Simulation summary

DFT-r2SCAN run on CsK2Bi2ScO6 [P-3] finished: volume = 20.0 Å³/atom
DFT-HSE06 run on TlSe-type TlInTe₂ finished: magnetic moment = 0.00 μB/atom
DFT-r2SCAN run on MnAl [Pnma] finished: formation energy = -0.28 eV/atom [experiment: MnAl (phase not stated): formation enthalpy = -43.4 kJ/mol]
r2SCAN+U run on Cu₂NiMn₃O₈ [Cm] finished: volume = 10.4 Å³/atom
DFT-HSE06 run on triplite-type Cd₂(PO₄)F finished: magnetic moment = 0.00 μB/atom
DFT-r2SCAN run on SnSO₄ [Pnma] finished: shear modulus = 8 GPa, Young's modulus = 20 GPa
r2SCAN+rVV10 run on NaTl₂Cd(PO₄)₃ [C2/c] finished: formation energy = -1.98 eV/atom
DFT-HSE06 run on monoclinic LaNbO₄ finished: computed least direct gap = 5.41 eV [experiment: optical gap = 4.35 eV (from a fit that allows for excitons, at an unstated temperature, by diffuse reflectance, on a powder)]
HSEsol run on Cs₄Na₂Li₂Cu₂Ga₂Se₅S₃ [C2] finished: computed least direct gap = 2.68 eV, density = 4.33 g/cm³, energy above competing phases = 16 meV/atom
DFT-r2SCAN run on Sc2Ir3Ga [Cmmm], (100) surface finished: work function = 4.40 eV
DFT-r2SCAN run on Ba₁₃W₁₀O₃₉ [R3̄m] finished: density = 8.20 g/cm³, energy above competing phases = 40 meV/atom, cohesive energy = 6.32 eV/atom, states at Fermi level = 0.11 per eV per atom
DFT-r2SCAN run on CsPb₂₆Se₂₆Br [Fm3̄m] finished: computed band gap = 0.92 eV
r2SCAN+D4 run on Bi3Te2Se [P-3m1] finished: volume = 33.7 Å³/atom
DFT-r2SCAN run on CrSeS [Imma] finished: volume = 19.7 Å³/atom
DFT-r2SCAN run on GaI3 [Cmc21] finished: volume = 45.0 Å³/atom [experiment: GaI3 (P21/c): volume = 41.08 Å³/atom (diffraction)]
r2SCAN+U run on CuScTi₁₀O₂₂ [C2/m] finished: density = 3.98 g/cm³, energy above competing phases = 29 meV/atom